Simulation summary

SrZnPF (P4/nmm)
functional: DFT-r2SCAN
volume: 18.1 Å³/atom
lab value: volume 18.31 Å³/atom (diffraction)

Cu2Co3Se4 (P-4m2)
functional: DFT-r2SCAN
volume: 19.3 Å³/atom